Simulation summary

Task: estimate the rigid-ion Morse (force field) result for Li₂Sn₂O₅ in Ccc2 (uniaxial strain ∥ [010]: +1%).
Answer: atomic volume 16 A^3/atom

Q: What does HSE06@PBE give for cubic lanthanum aluminum oxide (uniaxial strain ∥ [001]: +2%)?
A: The computed min. direct gap is 5.106 eV.
When unstrained LaAlO3 (R-3c) is measured, the band gap is 5.6 eV (single crystal, optical measurement).

Q: What does MACE-MPA-0 (machine-learned potential) give for Cu₂CdZn₂O₅ in R3m?
A: The bulk modulus B_0 is 113 GPa.

Q: What does LAK give for indium sesquioxide in R3m (remark: doubtful: it includes the strain energy of another functional's geometry)?
A: The heat of formation is -1.9 eV per atom.
When In2O3 (Ia-3) is measured, the formation enthalpy is -930.9 kJ/mol, or -1.93 eV/atom (298 K).

Q: What does PBE give for γ-titanium monoaluminide in P4/mmm?
A: The atomic volume is 16 A^3/atom.

Q: What does PBEsol give for a 2D slab of tin(IV) oxide?
A: The ionization energy is 8.4 eV.

Q: What does MACE-MPA-0 (machine-learned potential) give for Ta₃Mo₂CrN₆ in P3m1?
A: The bulk modulus B_0 is 367 GPa.

Task: estimate the PBEsol result for Hf3Zr2CN4 in Immm (+3.6% biaxial strain in the (001) plane, other dimensions held).
Answer: average DOS within approximately ±0.2 eV of the Fermi level 0.304 states/eV per atom, E_strain 56.69 meV/atom and mean in-plane stress (negative in compression) 20.05 GPa

Task: estimate the r2SCAN result for ordered NiPtGe₀.₅Si₁.₅ in Pm (10 GPa).
Answer: average DOS within approximately ±0.4 eV of the Fermi level 0.248 states/eV per atom

Task: estimate the PET-MAD-S 1.6 (machine-learned potential) result for In3Ga2AlAs6 in P3m1.
Answer: G_VRH 31.63 GPa, isotropic Young's modulus in the Voigt–Reuss–Hill (VRH) scheme 80.80 GPa, single-crystal elastic constant C11 103.9 GPa, single-crystal elastic constant C12 42.91 GPa, single-crystal elastic constant C13 30.07 GPa and single-crystal elastic constant C33 131.0 GPa

Q: What does r2SCAN give for InGaP2 in P3m1 (-2.4% biaxial strain in the (0001) plane)?
A: The lowest Γ-point phonon frequency excluding acoustic modes (imaginary reported as negative) is 63.17 cm⁻¹.

Q: What does MACE-MPA-0+D3(BJ) (machine-learned potential) give for ordered Hf₀.₂₅Zr₀.₂₅Ti₀.₅O₂ in Pmm2 (7.5 GPa)?
A: The atomic volume is 10 A^3/atom.

Q: What does LDA give for InGaS2 in P4/mmm?
A: The heat of formation is -0.6 eV per atom.

Task: estimate the PBE result for GaS in R3m.
Answer: average electron effective mass 0.43 m₀

Task: estimate the WC result for Li₄Co₃OF₈ in Cm.
Answer: total magnetic moment per atom 0.6 Bohr magnetons per atom

Task: estimate the PBE result for VTaO4 in P21 (remark: doubtful).
Answer: maximum site-projected spin moment 1.787 μ_B